Computed values

With HSE, we obtain for La₂GeCl₂ (#164) a calculated Eg of 0.78 eV.
Calculations on LT-zirconium molybdate with r²SCAN yield a calculated Eg of 3.62 eV.
With DD-r²SCANH with spin-orbit coupling, we obtain for sodium orthotellurate (#14) a calculated Eg of 5.55 eV.
With HSE, we obtain for SrH₂Cl₄ (#43) a calculated Eg of 6.95 eV.
With r²SCAN, we obtain for AgCuHgSiS₄ (#7) a calculated Eg of 0.76 eV.
With HSE, we obtain for Cs2WO4 (Pnma) a calculated Eg of 6.54 eV.
Calculations on chalcopyrite silver indium diselenide (#122) with HSE yield a calculated Eg of 0.93 eV. In the lab, it shows a band gap of 1.19 eV (optical transmission edge).
With HSE, we obtain for Ag₂MgSnS₄ (#111) a calculated Eg of 1.59 eV.